Calculated properties

crystal  space group  system  measured  functional  remark  result
cubic perovskite SrNbO3  Pm-3m  -2.25% biaxial strain in the (001) plane, other dimensions held  -  DFT-PBEsol  doubtful  electronic density of states near the Fermi level (within about 0.2 eV) 0.221 states/eV per atom
TiW2NbSi4  Pmm2  -  -  MS2  -  electronic density of states near the Fermi level (within about 0.2 eV) 0.450 states/eV per atom
Au$_{2}$Ba  #191  -  -  DFT-r2SCAN  -  electronic density of states near the Fermi level (within about 0.2 eV) 0.287 states/eV per atom; mean Fermi velocity ⟨v$_{F}$⟩ 7.233 10⁵ m/s
Pb3Ge2Sn  P3m1  -  -  DFT-PBE  -  electronic density of states near the Fermi level (within about 0.2 eV) 0.209 states/eV per atom
Ta2WRu  P4/mmm  -  -  DFT (LDA)  -  electronic density of states near the Fermi level (within about 0.2 eV) 0.442 states/eV per atom
InGaAs$_{2}$  #12  -  -  DFT-r2SCAN  -  electronic density of states near the Fermi level (within about 0.2 eV) 0.553 states/eV per atom; mean Fermi velocity ⟨v$_{F}$⟩ 7.211 10⁵ m/s
germanium carbide  #194  -  -  rev-vdW-DF2  -  electronic density of states near the Fermi level (within about 0.2 eV) 0.285 states/eV per atom; mean Fermi velocity ⟨v$_{F}$⟩ 6.726 10⁵ m/s; energy relative to the Imm2 phase 501.8 meV/atom
Pt$_{3}$Se$_{4}$Te$_{2}$  -  isolated sheet  -  DFT-PBE  -  electronic density of states near the Fermi level (within about 0.2 eV) 0.266 states/eV per atom
TiHfSi$_{2}$  #65  -  -  DFT-PBEsol  -  electronic density of states near the Fermi level (within about 0.2 eV) 0.541 states/eV per atom; mean Fermi velocity ⟨v$_{F}$⟩ 3.874 10⁵ m/s
CuCo$_{5}$  #164  +1.6% biaxial strain in the (0001) plane  -  RPBE  -  electronic density of states near the Fermi level (within about 0.2 eV) 1.056 states/eV per atom; degree of spin polarisation around E$_{F}$ -69.91 %; largest on-site spin moment 1.759 μB
rhodium  #225  -  shear modulus 147 GPa (fcc), Young's modulus 373 GPa (mechanical resonance at room temperature), C11 413 GPa (single crystal), C12 194 GPa (single crystal)  DFT (LDA)  -  electronic density of states near the Fermi level (within about 0.2 eV) 1.217 states/eV per atom; mean Fermi velocity ⟨v$_{F}$⟩ 6.430 10⁵ m/s; G$_{VRH}$ 184.0 GPa; Young's modulus (Voigt–Reuss–Hill average) 462.8 GPa; elastic constant C$_{11}$ 502.1 GPa; elastic constant C$_{12}$ 226.3 GPa
MoWN$_{2}$  #25  +0.75% uniaxial strain along [100]  -  DFT-PBE  -  electronic density of states near the Fermi level (within about 0.2 eV) 0.538 states/eV per atom; mean Fermi velocity ⟨v$_{F}$⟩ 5.306 10⁵ m/s; energy difference ΔE with respect to the unstrained lattice 0.916 meV/atom; axial stress under uniaxial loading (tensile positive) 3.840 GPa
TaWTe$_{4}$  #187  +3% biaxial strain in the (0001) plane  -  rev-vdW-DF2  -  electronic density of states near the Fermi level (within about 0.2 eV) 0.519 states/eV per atom; energy difference ΔE with respect to the unstrained lattice 19.42 meV/atom; half-trace of the in-plane stress tensor (compression negative) 3.893 GPa
hexagonal erbium disilicide  -  +2% uniaxial strain along [0001]  -  WC  doubtful  electronic density of states near the Fermi level (within about 0.2 eV) 4.803 states/eV per atom; mean Fermi velocity ⟨v$_{F}$⟩ 0.540 10⁵ m/s
VTiCN  #123  +3% uniaxial strain along [001]  -  DFT-PBEsol  -  electronic density of states near the Fermi level (within about 0.2 eV) 0.548 states/eV per atom; mean Fermi velocity ⟨v$_{F}$⟩ 4.740 10⁵ m/s; axial stress under uniaxial loading (tensile positive) 16.96 GPa
In2EuAs2  P6_3/mmc, #194  -  -  PBE+D3(BJ)+U  doubtful  electronic density of states near the Fermi level (within about 0.2 eV) 0.008 states/eV per atom
MoNbTi$_{2}$C$_{4}$  #160  -  -  DFT (LDA)  -  electronic density of states near the Fermi level (within about 0.2 eV) 0.394 states/eV per atom
Cu$_{2}$Sb$_{2}$Se$_{5}$  #164  -  -  DFT (LDA)  doubtful  electronic density of states near the Fermi level (within about 0.2 eV) 0.582 states/eV per atom
Li2FeNiO4  I-4m2  -1.6% biaxial strain in the (110) plane  -  DFT-PBEsol  doubtful  electronic density of states near the Fermi level (within about 0.2 eV) 0.619 states/eV per atom
fluorite-type CuAl$_{2}$  #225  -  -  vdW-DF-cx  -  electronic density of states near the Fermi level (within about 0.2 eV) 0.282 states/eV per atom; mean Fermi velocity ⟨v$_{F}$⟩ 11.45 10⁵ m/s
Sc$_{2}$AgNaTe$_{2}$Se$_{2}$  #123  -  -  DFT-PBE  -  electronic density of states near the Fermi level (within about 0.2 eV) 0.263 states/eV per atom
Fe2PtNi5  Pmmm  -  -  DFT-r2SCAN  -  electronic density of states near the Fermi level (within about 0.2 eV) 0.580 states/eV per atom; degree of spin polarisation around E$_{F}$ -50.54 %; largest on-site spin moment 3.299 μB
Zn$_{3}$SeTe$_{2}$  #164  -  -  PBE+SOC  -  electronic density of states near the Fermi level (within about 0.2 eV) 0.379 states/eV per atom
CrNbSe$_{2}$  #187  +2% biaxial strain in the (10-10) plane  -  RPBE  not the ground state  electronic density of states near the Fermi level (within about 0.2 eV) 0.412 states/eV per atom; mean Fermi velocity ⟨v$_{F}$⟩ 3.255 10⁵ m/s; degree of spin polarisation around E$_{F}$ 36.34 %; largest on-site spin moment 3.773 μB
PtPdTe$_{2}$  #164  +2.4% uniaxial strain along [1-100], other dimensions held  -  DFT-PBE  -  electronic density of states near the Fermi level (within about 0.2 eV) 0.571 states/eV per atom; energy difference ΔE with respect to the unstrained lattice 5.301 meV/atom; axial stress under uniaxial loading (tensile positive) 2.999 GPa
Fe6PtGe  P4/mmm  -2.4% uniaxial strain along [001], other dimensions held  -  WC  -  electronic density of states near the Fermi level (within about 0.2 eV) 0.782 states/eV per atom; degree of spin polarisation around E$_{F}$ -12.62 %; largest on-site spin moment 2.525 μB
Al$_{4}$Cu$_{3}$Ni  #123  -0.75% biaxial strain in the (110) plane  -  vdW-DF-C09  -  electronic density of states near the Fermi level (within about 0.2 eV) 0.221 states/eV per atom
AlGa$_{3}$N$_{2}$P$_{2}$  #8  +0.75% shear strain between [010] and [100]  -  WC  -  electronic density of states near the Fermi level (within about 0.2 eV) 0.087 states/eV per atom; energy difference ΔE with respect to the unstrained lattice 0.123 meV/atom; shear stress component 0.334 GPa
Zn$_{2}$CuAg  #123  -  -  DFT-PBE  -  electronic density of states near the Fermi level (within about 0.2 eV) 0.255 states/eV per atom; mean Fermi velocity ⟨v$_{F}$⟩ 11.97 10⁵ m/s
Ag  Fm-3m  -  shear modulus 30.3 GPa (fcc), Young's modulus 82.7 GPa (fcc), C11 124 GPa (single crystal, 300 K), C12 92 GPa (cubic, single crystal, 298 K, adiabatic)  DFT-r2SCAN  -  electronic density of states near the Fermi level (within about 0.2 eV) 0.257 states/eV per atom; mean Fermi velocity ⟨v$_{F}$⟩ 14.73 10⁵ m/s; G$_{VRH}$ 29.51 GPa; Young's modulus (Voigt–Reuss–Hill average) 80.83 GPa; elastic constant C$_{11}$ 124.0 GPa; elastic constant C$_{12}$ 92.75 GPa
FeMn  #123  +2.4% uniaxial strain along [001]  -  DFT-PBE  doubtful  electronic density of states near the Fermi level (within about 0.2 eV) 1.568 states/eV per atom; mean Fermi velocity ⟨v$_{F}$⟩ 3.107 10⁵ m/s; energy difference ΔE with respect to the unstrained lattice 5.103 meV/atom; axial stress under uniaxial loading (tensile positive) 6.481 GPa
Sn$_{2}$Si$_{3}$CGe$_{4}$  #44  -1% biaxial strain in the (001) plane  -  DFT-r2SCAN  -  electronic density of states near the Fermi level (within about 0.2 eV) 0.094 states/eV per atom; energy difference ΔE with respect to the unstrained lattice 2.152 meV/atom; half-trace of the in-plane stress tensor (compression negative) -1.545 GPa